Simulation summary

| crystal | space group | case | method | remark | average volume per atom [Å³ per atom] | measured |
|---|---|---|---|---|---|---|
| W3As4 | I4/mmm | - | HSE06 | - | 16 | - |
| RhPt3 | Pm-3m | - | r²SCAN+rVV10 | - | 15 | - |
| SrHfPd2 | P4/mmm | - | LDA | - | 20 | - |
| Ta2Ru | P4/mmm | - | optB86b-vdW | - | 16 | - |
| RbLi2InBr5Cl | P1 | at 2 GPa | GGA-PBEsol | - | 28 | - |
| wurtzite H4NF | - | at 3 GPa | MS1 | - | 9 | H4NF (P63mc) at ambient pressure: volume 10.17 Å³/atom (diffraction) |
| InBi | P4/nmm | - | PBEsol+D3(BJ) | doubtful: it relaxed to a cell whose proportions differ from the given one's by over 8% | 28 | volume 29.88 Å³/atom (diffraction) |
| Ti6MoW3Al2 | I4mm | - | GGA-PBEsol | - | 16 | - |